Computed values

PBE+D3(BJ) run on orthorhombic SiPI [Ima2] finished: average volume per atom = 29 Å³/atom
PET-OMat-S (machine-learned potential) run on trigonal Cd4Zn4Te7Se [P3m1] finished: average volume per atom = 32 Å³/atom
r2SCAN run on Ti2InC MAX phase, pressure: 12 GPa finished: average volume per atom = 14 Å³/atom
PBE run on orthorhombic ordered Mg0.25Zn0.75O [Pmc21], ordered, space group Pmc21, 33% unlike pairs finished: average volume per atom = 12 Å³/atom
SCAN run on B1 rubidium chloride finished: average volume per atom = 35 Å³/atom [measured: volume = 35.60 Å³/atom (diffraction)]
MACE-MPA-0 (machine-learned potential) run on tetragonal NaBiSn2O6 [P4mm], pressure: 3 GPa finished: average volume per atom = 14 Å³/atom
PBEsol run on tetragonal Sr3Zr2RuO9 [P4/mmm] finished: average volume per atom = 13 Å³/atom
PET-MAD-S 1.6 (machine-learned potential) run on Sc4CdPb [P-6m2] finished: average volume per atom = 23 Å³/atom